First-principles data

Compound  Space group  Case  Method  Remark  Result  lab value
Tl2ZnF4  I4/mmm  -  PET-MAD-S 1.6 (machine-learned potential)  -  V/N 16.7 Å^3/atom  -
LaScIn2N4  #65  -  DFT-HSE06  -  V/N 13.6 Å^3/atom  -
Cd2InBi  #123  -  DFT-r2SCAN  -  near-Fermi-level density of states (DOS, window half-width ≈ 0.4 eV) 0.441 states/eV per atom; maximum phonon frequency at Γ (simulation cell) 100.3 1/cm  -
NiCuIn4  P4/mmm  at 1.5 GPa  DFT-r2SCAN  -  near-Fermi-level density of states (DOS, window half-width ≈ 0.2 eV) 0.333 states/eV per atom  -
KLiCu2Br4  #23  uniaxial strain ε = +1% along [010]  CHGNet 0.3.0 (machine-learned potential)  -  V/N 28.3 Å^3/atom  -
In3AlP4  #121  -2.4% isotropic strain within the (100) plane  vdW-DF3-opt2  -  computed smallest valence-to-conduction band gap at the same k-point 1.068 eV  In3AlP4 (alloy, P63mc): band gap 2.05 eV (nanostructure, 300 K, cathodoluminescence)
Sr6SSe3Te2  C2/m  -  DFT-r2SCAN  -  hole effective mass (harmonic mean over directions) 0.469 m₀  -
Nb6MoW2Pt3  #71  -  DFT-r2SCAN  doubtful: the cell and its end members may not have kept one structure  E_mix (ref. Nb2MoPt and Nb2WPt, both Fm-3m) -2.128 meV/atom  -